{"compound": "ordered CoAlSi₀.₇₅Ge₀.₂₅", "space_group": "I4mm", "method": "DFT-PBEsol", "E_f [eV atom⁻¹]": -0.48}
{"compound": "SrMgAsCl", "space_group": "R3m", "method": "TASK", "calculated band gap E_g [eV]": 3.13}
{"compound": "layered α-LiAlO₂", "method": "evGW@r2SCAN", "calculated band gap E_g [eV]": 10.48}
{"compound": "Sb2SO6", "space_group": "C2/c", "system": "-2.25% biaxial strain in the (010) plane, other dimensions held", "method": "PBE0-1/3", "calculated band gap E_g [eV]": 5.59}
{"compound": "Hf₂CS", "space_group": "R-3m", "system": "using the Hf₂CSe cell parameters", "method": "DFT-PBEsol", "DOS near E_F (about ±0.2 eV) [states/eV per atom]": 0.347, "mean Fermi velocity ⟨v_F⟩ [10⁵ m/s]": 3.924, "ħω_p (directional average) [eV]": 3.260, "free-carrier plasma energy in the ab plane [eV]": 3.912, "in-plane ρ_0 × λ (⊥ c) [10⁻¹⁶ Ω m²]": 14.15}
{"compound": "Zn2P", "space_group": "C2/m", "method": "DFT-PBEsol", "b [angstrom]": 3.166, "c-axis lattice parameter [angstrom]": 10.78, "mass density [g/cm^3]": 5.786, "average distance from each atom to its closest neighbor [angstrom]": 2.491, "mean bond length at the Zn site for 6-fold coordination [angstrom]": 2.621}
{"compound": "TiPd2", "space_group": "I4/mmm", "system": "-1% uniaxial strain along [001]", "method": "DFT-HSE06", "lowest optical-branch frequency at the BZ center (negative for an imaginary mode) [1/cm]": 140.3}
{"compound": "LaZnAs", "space_group": "P63/mmc", "method": "DFT-HSE06", "atomic volume [Å^3/atom]": 22.5}
{"compound": "LaH2I", "space_group": "P-3m1", "system": "+5.4% shear strain between [11-20] and [0001]", "method": "HSE06+BSE", "BSE refractive index at 589 nm": 2.563}
{"compound": "CdHgTe2", "space_group": "P-4m2", "method": "DFT-HSE06", "calculated direct gap E_g,dir [eV]": 0.678}
{"compound": "ordered Sn₀.₂₅Si₀.₇₅", "space_group": "P-3m1", "system": "1.5 GPa", "method": "DFT-PBEsol", "remark": "without LO-TO splitting", "top zone-centre optical mode [1/cm]": 475}
{"compound": "BiSbGeO₅", "space_group": "Cm", "system": "under uniaxial strain of +1.6% in the [001] direction", "method": "r2SCAN0", "atomic volume [Å^3/atom]": 14.5}
{"compound": "RuNiGaSi", "space_group": "Pmmm", "method": "DFT-PBEsol", "lowest optical-branch frequency at the BZ center (negative for an imaginary mode) [1/cm]": 107.2}
{"compound": "LaAuTe₂", "space_group": "Pnnm", "method": "DFT-HSE06", "E_f [eV atom⁻¹]": -1.16}
{"compound": "Co₂NiAl₃", "space_group": "P4/mmm", "method": "DFT-PBEsol", "atomic volume [Å^3/atom]": 11.4}
{"compound": "In₂Ga₃BP₆", "space_group": "Pmm2", "method": "PET-MAD-S 1.6 (machine-learned potential)", "bulk modulus [GPa]": 83}
{"compound": "Ga₃Al₂N₂Sb₃", "space_group": "I-4m2", "method": "DFT (LDA)", "remark": "doubtful: it includes the strain energy of another functional's geometry", "E_f [eV atom⁻¹]": -0.09}
{"compound": "YSc₂GaN₄", "space_group": "Pmm2", "method": "DFT-PBEsol", "E_f [eV atom⁻¹]": -1.31}
{"compound": "Cd₆SeTe₅", "space_group": "P-4m2", "method": "DFT-PBEsol", "second-order elastic constant C13 [GPa]": 37.03, "second-order elastic constant C33 [GPa]": 53.02, "second-order elastic constant C44 [GPa]": 19.79, "Poisson's ratio from the Hill-averaged bulk and shear moduli": 0.350, "polycrystalline longitudinal sound velocity [km s⁻¹]": 3.263, "isotropic aggregate V_S [km s⁻¹]": 1.566}
{"compound": "ReNbB2", "space_group": "Amm2", "method": "HSEsol", "atomic volume [Å^3/atom]": 10.3}
{"compound": "Zr₂CrIr", "space_group": "Cmmm", "method": "PET-OMat-S (machine-learned potential)", "atomic volume [Å^3/atom]": 17.5}
{"compound": "CdIn₂O₄", "space_group": "P-42m", "method": "B3LYP", "atomic volume [Å^3/atom]": 18.1, "experiment": "CdIn2O4 (Fd-3m): volume 13.75 Å³/atom (diffraction)"}
{"compound": "ordered CsNaMg₀.₅Zn₀.₅O₂", "space_group": "C2", "method": "r2SCAN+D3(BJ)-ATM", "highest zone-center phonon frequency of the computed cell [1/cm]": 540.2, "energy of mixing ΔE_mix (reference states: CsNaZnO₂ and CsNaMgO₂, both in space group C2/c) [meV atom⁻¹]": -2.508}
{"compound": "HfIrCu", "space_group": "Cmcm", "system": "+1.6% biaxial strain in the (010) plane, other dimensions held", "method": "DFT-r2SCAN", "average distance from each atom to its closest neighbor [angstrom]": 2.649, "minimum distance from Ir to its nearest neighbors [angstrom]": 2.648, "longest Ir bond length in the first coordination shell [angstrom]": 3.146}